Crystal	Space group	Case	experiment	Theory	Remark	Result
C3BiH9	P-1	-	-	r2SCAN+rVV10	-	vibrational Helmholtz free energy at 50 K 224 meV atom⁻¹; vibrational Helmholtz free energy at 100 K 222 meV atom⁻¹; vibrational Helmholtz free energy at 200 K 212 meV atom⁻¹; vibrational Helmholtz free energy at 298 K 199 meV atom⁻¹; vibrational Helmholtz free energy at 600 K 136 meV atom⁻¹; vibrational Helmholtz free energy at 1000 K 17 meV atom⁻¹
TbH2Br	R-3m	-	-	r2SCAN and r2SCAN+rVV10	-	highest infrared-active longitudinal optical mode frequency 1341 cm-1
thortveitite-type Mg2As2O7	C2/m	p-type carriers	-	HSE06+SOC	-	thermopower at 900 K for a doping level of 1e+18 cm⁻³ 818 μV/K; thermopower at 900 K for a doping level of 1e+19 cm⁻³ 620 μV/K; thermopower at 900 K for a doping level of 1e+20 cm⁻³ 422 μV/K; thermopower at 900 K for a doping level of 1e+21 cm⁻³ 231 μV/K
Ca2Nb2O7	C2/m	-	Ca2Nb2O7 (P21): formation enthalpy -3346 kJ/mol (298.15 K)	r2SCAN	-	E_form -3.17 eV/atom
beta-GaAlO3	-	-	-	r2SCAN	-	CBM shift per unit temperature at 300 K excluding lattice expansion -0.26 meV/K; conduction band edge shift due to zero-point motion in a fixed cell -201 meV; phonon-induced CBM shift at T = 300 K in a fixed cell -239 meV
Ac2NI2Cl	Ibam	T = 300 K	-	r2SCAN+rVV10	-	phonon frequency below which 50% of the heat is carried 42 cm-1; phonon frequency below which 90% of the heat is carried 231 cm-1
SrCaZnSbAs	Cmc21	-	-	HSE06+SOC	-	conductivity-to-relaxation-time ratio (undoped, a direction, 600 K) 0.0016 ×10¹⁸ per Ω m s; conductivity-to-relaxation-time ratio (undoped, a direction, 900 K) 0.045 ×10¹⁸ per Ω m s; σ_b/τ (undoped, 600 K) 0.00047 ×10¹⁸ per Ω m s; σ_b/τ (undoped, 900 K) 0.013 ×10¹⁸ per Ω m s; undoped electrical conductivity over relaxation time along the c axis at 600 K 0.00061 ×10¹⁸ per Ω m s; undoped electrical conductivity over relaxation time along the c axis at 900 K 0.017 ×10¹⁸ per Ω m s
GaRuSbO6	P42nm	-	-	r2SCAN	without LO-TO splitting	maximum zone-center phonon frequency (no LO-TO splitting) 785 cm-1
Ca3Lu4O9	R3	T = 300 K	-	r2SCAN	-	phononic part of the thermal conductivity 3.5 W/m-K; isotope-pure lattice thermal conductivity (LTC) 3.5 W/m-K; lattice thermal conductivity κ_L for 100 nm grains 2.3 W/m-K; thermal diffusivity of the lattice 1.4 mm²/s; isochoric volumetric heat capacity 2.39 MJ/(m³ K); heat-capacity-weighted mean anharmonic linewidth relative to frequency (%) 3.2
BaSe3	Pc	-	-	r2SCAN+rVV10	-	highest phonon frequency ω_max 260 cm-1; zone-center wavenumber ν_LO of the highest longitudinal mode 260 cm-1
NH4BPO4F	P213	-	-	r2SCAN	has imaginary modes	minimum phonon frequency (negative if imaginary) -36 cm-1; highest phonon frequency ω_max 3508 cm-1; zone-center wavenumber ν_LO of the highest longitudinal mode 3508 cm-1
BaY2F8	C2/m	at 300 K	-	r2SCAN	-	median mean free path of heat carriers 9.1 nm; median speed of heat-carrying phonons 2.5 km/s; median lifetime of the phonons responsible for heat conduction 3.7 ps